Calculated properties

crystal; space group; system; functional; remark; result; experiment
In4P3Cl3; P-1; -2% biaxial strain in the (001) plane; optB88-vdW; -; "density of states N(E) averaged over approximately E_F ± 0.2 eV 0.349 states/eV per atom; strain-induced change in total energy 4.182 meV per atom; mean in-plane stress σ_∥ (positive = tensile) -1.231 GPa"; -
orthorhombic NbHf₂TiO₈; Pmmm; -; LDA; -; "cell parameter a 3.082 Å; cell length b 6.652 Å; lattice parameter c 6.721 Å; mass per unit volume 7.540 g/cm3; mean NN distance 2.002 Å"; -
antiperovskite Mn₄N; -; -; PBE; doubtful; atomic volume 10.5 Å³ per atom; volume 11.57 Å³/atom (diffraction)
In2GaAlO6; P-6m2; -; PBE; -; bulk modulus B 175 GPa; -
monoclinic SnGeSiN₄; Pm; (100) plane strained biaxially by -1.5%, remaining dimensions unchanged; PBE; -; "strain-induced change in total energy 5.847 meV per atom; mean in-plane stress σ_∥ (positive = tensile) -4.660 GPa"; -
SnZrGe2; P3m1; -; PBE; -; "mass per unit volume 6.055 g/cm3; mean NN distance 2.801 Å; cell parameter a 4.371 Å; lattice parameter c 5.888 Å; average nearest-neighbor distance at the 4-coordinate Zr site 2.785 Å"; -
monoclinic VNaF₄; P2₁/c; -; PBE+U; -; enthalpy of formation -3.20 eV atom⁻¹; -
orthorhombic PdCoFe₂; Cmcm; -; PBEsol; -; atomic volume 12.1 Å³ per atom; -